First-principles data

We ran WC on PbZrBa2O6 [Fm-3m] (uniaxial strain ε = -1% along [111]) and found that its volume is 15.0 Å³/atom.

When rutile tungsten(IV) oxide is calculated with PET-OMAD-S (machine-learned potential), the volume is 11.0 Å³/atom. When WO2 (P21/c) is measured, the volume is 11.09 Å³/atom (diffraction).

When FeRu3La2 [R-3m] is calculated with DFT (r2SCAN) (remark: doubtful), the volume is 18.6 Å³/atom.

When zinc fluorotitanate (ZnTiF6) [Fm-3m] is calculated with PET-MAD-S 1.6 (machine-learned potential), the volume is 14.6 Å³/atom.